## cubic Hf2PdAu intermetallic in Fm-3m
HSE12s results
elastic constant C44: 40.82 GPa
Poisson's ratio (Hill average): 0.429

## monoclinic magnesium mercury oxide Mg3HgO4 in C2/m
mBJ results
mean electron effective mass: 0.39 electron masses

## tetragonal Zn2Cu intermetallic in P4/nmm, -3.6% biaxial strain in the (001) plane
HISS results
volume: 13.4 Å³ per atom

## L12 CrPd3
WC results
remark: not the ground state
net magnetic moment: 0.66 μB per atom

## Ga8P4As3Sb in P3m1
GFN1-xTB (tight binding) results
bulk modulus: 63 GPa

## cubic potassium yttrium ruthenium hydride KYRuH6 in F-43m
N12 results
calculated band gap: 2.28 eV

## NiAs-type IrSn, +1.5% biaxial strain in the (11-20) plane
hybrid DFT (HSE06) results
volume: 19.4 Å³ per atom
measured: unstrained IrSn (P63/mmc): volume 19.05 Å³/atom (diffraction)

## tetragonal Ga4Sn2TeS in I-4
hybrid DFT (HSE06) results
formation energy: -0.22 eV per atom